{"compound": "Ga2UBr6", "space_group": "P21/c, No. 14", "method": "r²SCAN+U", "volume [Å³ per atom]": 34.9}
{"compound": "FrZnAmSe3", "space_group": "Cmcm, No. 63", "method": "r²SCAN+rVV10", "volume [Å³ per atom]": 31.4}
{"compound": "Nb2Fe5AlB2", "space_group": "P4/mbm", "method": "DFT (r2SCAN)", "volume [Å³ per atom]": 10.8}
{"compound": "Ba2RhCu2", "space_group": "R-3m, No. 166", "method": "r²SCAN+rVV10", "volume [Å³ per atom]": 30.0}
{"compound": "RbRuH2Cl8", "space_group": "P-1", "method": "r²SCAN+rVV10", "volume [Å³ per atom]": 23.0}
{"compound": "C4H2ClF6N3O", "space_group": "P-1, No. 2", "experiment": "volume = 13.20 Å³/atom (296 K, diffraction)", "method": "r²SCAN+rVV10", "volume [Å³ per atom]": 11.8}
{"compound": "ZrCu2Al5", "space_group": "I4/mmm, No. 139", "method": "DFT (r2SCAN)", "volume [Å³ per atom]": 15.0}
{"compound": "MgPt2RhO6", "space_group": "Cmmm", "method": "DFT (r2SCAN)", "volume [Å³ per atom]": 11.1}